* GaInSb2 (space group P3m1): DFT-LDA density of states within about 0.4 eV of the Fermi level 0.061 states/eV per atom
* epsilon-GaTe (space group P-6m2): DFT-LDA volume 29.3 Å³/atom; vs experiment: GaTe (C2/m): volume = 29.94 Å³/atom (diffraction)
* anatase-type ZrO2 (space group I41/amd), P substituting for O, 1 in 20: DFT-LDA net spin moment of the cell 1 μB, largest spin moment on one atom 0.299 μB
* orthorhombic AsGaIn2N2 (space group Imm2): DFT-LDA (remark: doubtful: it includes the strain energy of another functional's geometry) energy of formation -0.13 eV/atom
* Mg2SiO4 (space group Pbam): GGA-PBEsol volume 8.8 Å³/atom; vs experiment: Mg2SiO4 (Pnma): volume = 10.37 Å³/atom (295 K, diffraction)
* tetragonal NbO6RuSr2 (space group I4/m), neutral niobium-on-strontium antisite (Nb(Sr)), 30-atom supercell, elemental reference states: GGA-PBE (remark: doubtful: it includes the strain energy of another functional's geometry) defect formation energy 3.60 eV
* cubic lithium oxide(110) surface (space group Fm-3m), film 14.7 angstroms in thickness: GGA-PBE surface energy 0.92 J/m2
* rhombohedral AgCl2Li(11-20) surface (space group R-3m), film 7.4 angstroms in thickness: GGA-PBEsol electron affinity 3.33 eV